Computed values

trigonal C14Ni3Te6 in #147 by r2SCAN+rVV10 -> density 5.06 g cm⁻³, energy relative to competing phases 38 meV per atom, cohesion energy 6.04 eV atom⁻¹, electronic density of states at the Fermi level N(EF) 0.21 per eV per atom
trigonal lanthanum copper cadmium arsenide LaCuCdAs2 in #156 by r2SCAN+rVV10 -> ΔHf -0.80 eV atom⁻¹
tetragonal cesium mercury telluride Cs2Hg3Te4 in #132 by r2SCAN+rVV10 -> ΔHf -0.59 eV atom⁻¹
orthorhombic rhenium fluoride ReF4 in #64 by r2SCAN+rVV10 -> maximum local magnetic moment 1.32 μ_B, μ0M 0.00 T, magnetic energy difference ΔE = E_other − EFM (lowest-energy other order) -62.1 meV per magnetic atom
tetragonal copper zinc gallium telluride CuZn2GaTe4 in #121 by GGA-PBEsol -> ΔHf -0.31 eV atom⁻¹
monoclinic cobalt chromium iodide Co3CrI8 in #15 by r2SCAN+U+rVV10 -> total magnetic moment per atom 0.00 μ_B/atom
hexagonal CuLa2O2P in #194 by GGA-PBE -> V/N 18.0 Å^3/atom
rhombohedral nickel sulfide NiS2 in #166 by r2SCAN meta-GGA -> total magnetic moment per atom 0.00 μ_B/atom
AgMnF4 in I41md by GGA-PBE -> ΔHf -1.95 eV atom⁻¹
La3InB in Pm-3m by r2SCAN meta-GGA -> ΔHf -0.27 eV atom⁻¹
cubic Li-Pd-Cu compound LiPd2Cu in #225 by GGA-PBE -> total magnetic moment per atom 0.00 μ_B/atom
tetragonal cesium cobalt oxide CsCoO2 in #122 by r2SCAN+rVV10 -> density 5.39 g cm⁻³, energy relative to competing phases 27 meV per atom, cohesion energy 4.33 eV atom⁻¹
orthorhombic potassium barium iridium phosphide KBaIrP2 in #63 by GGA-PBE -> total magnetic moment per atom 0.00 μ_B/atom
rhombohedral Be2MgO6Te in #148 by r2SCAN meta-GGA -> optical dielectric constant calculated with r2SCAN 3.29
monoclinic potassium nickel iron chloride KNiFeCl6 in #11 by r2SCAN+U+rVV10 -> maximum local magnetic moment 3.99 μ_B, μ0M 0.00 T, magnetic energy difference ΔE = E_other − EFM (lowest-energy other order) -133 meV per magnetic atom
tetragonal hafnium cobalt phosphide Hf4CoP in #125 by r2SCAN meta-GGA -> ΔHf -0.64 eV atom⁻¹
tetragonal barium strontium titanium sulfide BaSr2TiS5 in #140 by HSE06 hybrid DFT -> calculated electronic band gap 2.05 eV
orthorhombic Sr-Pd-Tl compound SrPdTl2 in #63 by r2SCAN meta-GGA -> density 9.69 g cm⁻³, energy relative to competing phases -34 meV per atom, electronic density of states at the Fermi level N(EF) 0.49 per eV per atom
monoclinic chromium silicide CrSi2 in #15 by GGA-PBE -> V/N 11.9 Å^3/atom [experiment: CrSi2 (P6422): volume = 12.02 Å³/atom (diffraction)]
orthorhombic gallium aluminum oxide GaAl3O6 in #31 by r2SCAN meta-GGA -> calculated electronic band gap 4.68 eV [experiment: GaAl3O6 (alloy, R-3c): band gap = 7.88 eV (film, XPS energy-loss onset)]
alpha-MnMoO4 in C2/m by r2SCAN meta-GGA -> total magnetic moment per atom 0.00 μ_B/atom
rhombohedral lithium yttrium selenide LiYSe2 in #166 by HSE06 hybrid DFT -> calculated electronic band gap 2.40 eV
WNiSi in Cmcm by r2SCAN meta-GGA -> shear modulus G 156.4 GPa, Young's modulus (Y) 398 GPa
antifluorite K2Se in #225 by GGA-PBE -> V/N 38.7 Å^3/atom [experiment: volume = 37.69 Å³/atom (diffraction)]